Compound	Symmetry	System	observed	Functional	Result
ScHfP2	C2/m, no. 12	-	-	r2SCAN meta-GGA	lattice constant a 6.436 Å; b lattice parameter 3.714 Å; lattice parameter c 6.470 Å; ρ 6.497 g/cm³; average nearest-neighbor distance ⟨d_NN⟩ 2.627 Å; average nearest-neighbor distance around Hf (CN = 6) 2.623 Å
GeSi5	Imm2, no. 44	under uniaxial strain of -2.25% in the [010] direction, other dimensions fixed	-	r2SCAN meta-GGA	average nearest-neighbor distance ⟨d_NN⟩ 2.336 Å; minimum first-shell distance around Ge 2.377 Å; longest Ge–neighbour distance in the first coordination sphere 2.382 Å
Sr2Cr2OTe2F2	I4/mmm, no. 139	at p = 12 GPa	-	GGA-PBEsol	net spin moment 0.46 μB/atom
Au3Ag2	C2/m, no. 12	at p = 2 GPa	-	HSE06 hybrid DFT	V/N 17.3 Å³ per atom
K3AgCl4	Cmmm, no. 65	-	-	optB88-vdW	formation energy -2.02 eV per atom
2H-aluminum monophosphide	-	-	AlP (zincblende, F-43m): band gap 2.43 eV (300 K, indirect)	HSE06 hybrid DFT	theoretical E_g 2.70 eV
ZrTiZn	I4mm, no. 107	cell parameters taken from ZrTiAg	-	HSE06 hybrid DFT	theoretical E_g 0.00 eV
argutite (germanium(IV) oxide)	-	-1% [110] uniaxial strain	unstrained GeO2 (P42/mnm): volume 9.26 Å³/atom (diffraction)	r2SCAN meta-GGA	V/N 9.2 Å³ per atom